revPBE run on delta′-NbN in P63/mmc (remark: doubtful: it includes the strain energy of another functional's geometry) finished: ΔE relative to the B1 phase = -156.2 meV per atom
r2SCAN run on In7GaNSb7 in Cm, #8 finished: cell volume per atom = 31.2 Å³/atom
PBE run on Cu2SiP2Cl2 in Fmm2, #42 (remark: doubtful) finished: electron effective mass = 0.40 mₑ
PBE run on PtCu intermetallic in I4_1/amd, #141, with the lattice vectors of NiCu finished: DOS near E_F (about ±0.2 eV) = 0.647 states/eV per atom, mean Fermi velocity ⟨v_F⟩ = 3.451 10⁵ m/s, intraband plasma frequency ω_p (isotropic average) = 5.109 eV, basal-plane Drude plasma energy ħω_p = 4.969 eV, free-carrier plasma energy in the c direction = 5.379 eV, ρ × λ (directional average) = 10.34 10⁻¹⁶ Ω m²
PBE run on Cd7Pb intermetallic in P4/mmm, #123 (remark: doubtful) finished: DOS near E_F (about ±0.2 eV) = 0.403 states/eV per atom
PBE run on Sc2O3 (scandium oxide) in R3m, #160, +2.4% axial strain in the [11-20] direction finished: cell volume per atom = 12.6 Å³/atom; vs measured: unstrained Sc2O3 (Ia-3): volume 11.96 Å³/atom (diffraction)
GFN1-xTB (tight binding) run on 2H-WSSe in P63mc, -1% biaxial strain in the (0001) plane finished: harmonic average of the effective mass of holes over crystal directions = 0.752 mₑ, strain energy = 2.453 meV per atom, mean biaxial stress (tension positive) = -2.272 GPa
PBEsol run on NaLiTa2O6 (sodium lithium tantalum oxide) in P4/mmm, #123 (remark: doubtful) finished: harmonic average of the effective mass of holes over crystal directions = 1.836 mₑ
PBEsol run on Co5Pt2Cu intermetallic in P3m1, #156 finished: formation enthalpy = 0.06 eV per atom
PBE+U run on GdY3Fe4O12 (gadolinium yttrium iron oxide) in Pm, #6 finished: a-axis length = 5.341 Å, unit cell dimension b = 7.715 Å, unit-cell edge length c = 5.639 Å, lattice angle β of the conventional cell = 90.00 °
PBE run on LuSeF in R-3m, #166, with the lattice vectors of LuSF finished: theoretical direct band gap = 2.619 eV
WC run on Mn3PtZn4 in Cmmm finished: DOS near E_F (about ±0.2 eV) = 0.643 states/eV per atom, spin polarization around the Fermi energy = -50.55 %, largest local magnetic moment (spin contribution) = 3.270 μB
PBE+U run on Ca2MgCr2O7 in Cmc21 finished: net magnetic moment μ = 0.33 μB per atom
r2SCAN run on HfNbMoS6 (hafnium niobium molybdenum sulfide), nanosheet finished: theoretical bandgap energy = 0.00 eV
WC run on cubic GaAs (remark: doubtful: the gap is so narrow that the bands may be crossed or inverted) finished: theoretical direct band gap = 0.019 eV; vs measured: band gap 1.42 eV (300 K)
AM05 run on Y5GaN6 in P-6m2 finished: electron effective mass = 0.36 mₑ
PBE run on thortveitite-type Lu2Si2O7 finished: electron effective mass = 0.46 mₑ
PBE run on MgZnSSe in R3m, #160 finished: theoretical direct band gap = 0.969 eV
PBEsol run on ordered Cd0.25Zn0.75F2 in C2/m, #12 finished: electron effective mass = 0.42 mₑ
SevenNet-0 (machine-learned potential) run on α-MgSO4 finished: cell volume per atom = 12.4 Å³/atom; vs measured: volume 10.96 Å³/atom (4 K, diffraction)
MACE-MPA-0 (machine-learned potential) run on ScAlO3 in R32 finished: elastic constant C44 = 100.2 GPa, Poisson's ratio (Voigt–Reuss–Hill average) = 0.290, longitudinal wave speed c_L in a polycrystal = 9.086 km s⁻¹, transverse sound velocity v_t of the polycrystalline aggregate = 4.940 km s⁻¹, elastic-constant Debye temperature T_D = 754.0 K; vs measured: ScAlO3 (Pnma): transverse speed of sound 4.86 km/s (polycrystal, bulk density 4.15 g/cm3); ScAlO3 (perovskite, Pnma): longitudinal speed of sound 10.08 km/s (isotropic aggregate)
r2SCAN run on ScGaN2 in R3m, on the lattice of ScInN2 finished: theoretical bandgap energy = 1.61 eV
r2SCAN run on LaLuSe3 (lanthanum lutetium selenide) in C2/m, #12 (remark: doubtful) finished: electron effective mass = 0.43 mₑ
RPBE run on HgCdSeTe in R3m, on the lattice of HgZnSeTe (remark: doubtful) finished: G_VRH = 8.36 GPa, Young's modulus (Voigt–Reuss–Hill average) = 23.83 GPa, elastic constant C11 = 69.92 GPa, elastic constant C12 = 48.24 GPa, elastic constant C13 = 42.59 GPa, elastic constant C33 = 73.50 GPa